With LDA, we obtain for Cu2O in No. 224 an average volume per atom of 12.2 Å³ per atom. Measurements on it find a volume of 12.97 Å³/atom (diffraction).